## monoclinic Y5ZrN4F4 (space group P2/m)
r2SCAN+D4 results
density: 5.78 g/cm³
energy above competing phases: 66 meV/atom
states at Fermi level: 0.18 per eV per atom

## orthorhombic SrCaSn2O6 (space group Pmmn)
HSE results
computed band gap: 4.28 eV

## tetragonal BiAsO4 (bismuth orthoarsenate) (space group I4_1/amd)
HSE results
computed band gap: 4.86 eV

## Bi3S4Cl (space group R3m)
r2SCAN, of the electrons alone, at long wavelengths results
birefringence: 1.015
refractive index: 2.939

## tetragonal BeAl2SnAs4 (space group I-42m), temperature: 300
Boltzmann equation in PET-MAD, on a structure that the potential relaxed and DFT didn't results
mean lattice thermal conductivity at 300 K by the Boltzmann equation in a learned potential: 35.89 W/(m K)
lattice thermal conductivity in its best direction at 300 K by the Boltzmann equation in a learned potential: 37.33 W/(m K)
lattice thermal conductivity in its worst direction at 300 K by the Boltzmann equation in a learned potential: 33.01 W/(m K)
ratio of the best direction's lattice thermal conductivity to the worst's at 300 K by the Boltzmann equation in a learned potential: 1.13
mean lattice thermal conductivity with one isotope of each element at 300 K by the Boltzmann equation in a learned potential: 38.16 W/(m K)
mean width of the phonons, as a share of their frequency, at 300 K by the Boltzmann equation in a learned potential: 0.34 %

## orthorhombic ZnInGaO4 (IGZO) (space group Imma)
HSE results
formation energy: -1.70 eV/atom

## tetragonal MgCo2O4 (magnesium cobaltite) (space group P4_122)
r²SCAN results
free path beyond which half of the heat is carried at 300 K by the Boltzmann equation in r2SCAN: 151.4 nm
share of the heat-carrying phonons' scattering that is by four-phonon collisions at 300 K by the Boltzmann equation in r2SCAN: 3.5 %
ratio of the lattice thermal conductivity to the linear expansion at 300 K in r2SCAN: 5.19 MW/m

## tetragonal Bi8TiF6 (space group P4/nmm)
HSE results
computed band gap: 1.03 eV

## orthorhombic K2PdP2 (space group Cmcm)
r2SCAN+rVV10 results
volume: 25.7 Å³/atom
measured: volume 26.05 Å³/atom (diffraction)

## orthorhombic TiGe (space group Cmcm)
r²SCAN results
magnetic moment: 0.00 μB/atom

## Cd4SnAs2Se3 (space group I-4m2), temperature: 300
Boltzmann equation in r2SCAN results
mean lattice thermal conductivity at 300 K by the Boltzmann equation in r2SCAN: 5.34 W/(m K)
lattice thermal conductivity in its worst direction at 300 K by the Boltzmann equation in r2SCAN: 4.27 W/(m K)
ratio of the best direction's lattice thermal conductivity to the worst's at 300 K by the Boltzmann equation in r2SCAN: 1.38
mean width of the phonons, as a share of their frequency, in r2SCAN at 300 K: 2.3 %
share of the lattice thermal conductivity that is tunnelling between modes at 300 K by the Boltzmann equation in r2SCAN: 2.18 %

## rhombohedral Cu6HfTaTe7I (space group R3m)
r²SCAN results
magnetic moment: 0.00 μB/atom